- Ga<sub>5</sub>AlN<sub>5</sub>As (P3m1, no. 156), at 3 GPa: DFT-HSE06 density of states within about 0.4 eV of the Fermi level 0.053 states/eV per atom
- AlCu<sub>5</sub>NiRu (Pmm2, no. 25), at 2 GPa: MACE-MPA-0 (machine-learned potential) volume 12.2 Å³ per atom
- Ga<sub>4</sub>Co<sub>3</sub>Pt (R3, no. 146), spins alternating (0001) planes: SOGGA net moment 0.00 μB per atom
- KGeP (R3m, no. 160): DFT-PBEsol bulk modulus 39 GPa
- CS<sub>2</sub> (Cmce, no. 64), at 2 GPa: HSE06+BSE median energy of the optical transitions 6.938 eV
- Mo<sub>2</sub>AgLuO<sub>8</sub> (P-3m1, no. 164), at 15 GPa: N12-SX calculated smallest direct gap 4.071 eV [measured: Mo2AgLuO8 (scheelite-type, I41/a) at ambient pressure: band gap 3.08 eV]
- PbBaCl<sub>4</sub> (P4/mmm, no. 123): PET-MAD-S 1.6 (machine-learned potential) (remark: without LO-TO splitting) top optical phonon 204 cm⁻¹
- α-N (Pa-3, no. 205): HSE06+D3 (remark: doubtful: the pseudopotential, basis or grid may have caused an error) mean electron mass 1.56 electron masses
- Nb<sub>2</sub>Se<sub>3</sub> (P2<sub>1</sub>/m, no. 11): HISS volume 20.1 Å³ per atom [measured: volume 20.02 Å³/atom (diffraction)]
- PtCo<sub>5</sub>WTi (Pmm2, no. 25): DFT (LDA) density of states within about 0.2 eV of the Fermi level 0.923 states/eV per atom
- Ag<sub>5</sub>FCl<sub>4</sub> (I4/mmm, no. 139): DFT-PBEsol volume 20.4 Å³ per atom
- CaZnGe (P63/mmc): DFT-PBEsol volume 21.0 Å³ per atom
- Sn<sub>3</sub>TiSe<sub>8</sub>, 2D form: DFT-r2SCAN electron affinity 5.89 eV
- In<sub>2</sub>Cr<sub>2</sub>C (P6<sub>3</sub>/mmc, no. 194): DFT-r2SCAN (remark: doubtful: it includes the strain energy of another functional's geometry) energy of formation 0.12 eV per atom
- In<sub>4</sub>AuLiLa<sub>2</sub> (Amm2, no. 38): PET-OMat-S (machine-learned potential) lowest optical phonon at the zone centre (negative if imaginary) 48.49 cm⁻¹
- In<sub>3</sub>NP<sub>2</sub> (P3m1, no. 156), -1.6% biaxial strain in the (0001) plane: DFT-PBEsol energy relative to the unstrained cell 5.278 meV/atom, mean in-plane stress, positive in tension -2.279 GPa
- AlB2-type CrB<sub>2</sub> (P6/mmm, no. 191): TM density of states within about 0.2 eV of the Fermi level 0.649 states/eV per atom, mean Fermi velocity 3.137 10⁵ m/s, spin polarisation near the Fermi level 49.29 %, largest spin moment on one atom 1.530 μB [measured: ordered moment 0.5 μB (for Cr, in a cycloidal order, by neutron scattering, on a very thin sample)]
- GdNi2P2 (I4/mmm), -0.8% uniaxial strain along [100]: DFT-r2SCAN density of states within about 0.2 eV of the Fermi level 0.302 states/eV per atom, spin polarisation near the Fermi level 1.32 %, largest spin moment on one atom 6.780 μB
- 1:2 ordered perovskite Nb<sub>2</sub>CoBa<sub>3</sub>O<sub>9</sub>, +4.5% shear strain between [0001] and [11-20]: DFT-r2SCAN largest spin moment on one atom 2.671 μB [measured: unstrained Nb2CoBa3O9 (P-3m1): ordered moment 1.02 μB (for Co, 0.244 K, neutron powder diffraction)]
- BaCuSn2 (Cmcm): vdW-DF-cx energy of formation -0.52 eV per atom
- SbB<sub>4</sub>N<sub>5</sub> (I-4, no. 82), on the lattice of AlB4N5: MS-PBEl (remark: doubtful: the gap is so narrow that the bands may be crossed or inverted) calculated band gap 0.10 eV
- PbPd<sub>2</sub> (P6<sub>3</sub>/mmc, no. 194), +2% biaxial strain in the (0001) plane, other dimensions held: DFT-r2SCAN energy relative to the unstrained cell 13.11 meV/atom, mean in-plane stress, positive in tension 5.407 GPa
- MnGeO2 (Cmc21), +2% biaxial strain in the (010) plane, other dimensions held: rev-vdW-DF2 mean electron mass 0.39 electron masses
- RhKCsF<sub>6</sub> (P3m1, no. 156), +4.5% shear strain between [0001] and [1-100]: DFT-HSE06 calculated band gap 2.24 eV
- B27 TiSi, +1.2% shear strain between [001] and [100]: DFT-r2SCAN mean distance to the nearest neighbour 2.476 Å, shortest distance from Ti to its first shell of neighbours 2.556 Å, longest distance from Ti to its first shell of neighbours 2.768 Å
- Hf<sub>2</sub>AgCuK<sub>2</sub>O<sub>6</sub> (Amm2, no. 38): SevenNet-0 (machine-learned potential) shear modulus (Hill average) 26.87 GPa, Young's modulus (Hill average) 68.64 GPa, Poisson's ratio (Hill average) 0.277, longitudinal speed of sound in a polycrystal 3.879 km/s, transverse speed of sound in a polycrystal 2.153 km/s, elastic Debye temperature 278.9 K
- C<sub>3</sub>H<sub>5</sub>NS<sub>2</sub> (P-1, no. 2), at 4.5 GPa: PBE0 calculated band gap 4.21 eV
- SnTeS<sub>4</sub> (P-1, no. 2), +0.5% biaxial strain in the (100) plane: r²SCAN+rVV10 calculated smallest direct gap 1.071 eV
- MnPdCoFe<sub>3</sub> (P3m1, no. 156), at 5 GPa: DFT-r2SCAN net moment 2.37 μB per atom
- UTlF<sub>6</sub> (R-3, no. 148): HSEsol net moment 0.12 μB per atom
- Na<sub>2</sub>O (Fd-3m, no. 227), +1% biaxial strain in the (111) plane: DFT-HSE06 volume 41.1 Å³ per atom [measured: unstrained Na2O (Fm-3m): volume 14.25 Å³/atom (diffraction)]
- inverse Heusler Fe2CoSi (F-43m), +3% biaxial strain in the (001) plane, other dimensions held: PBEsol+DMFT largest lasting moment of a d shell in the paramagnet 2.462 μB, largest instantaneous moment of a d shell 2.691 μB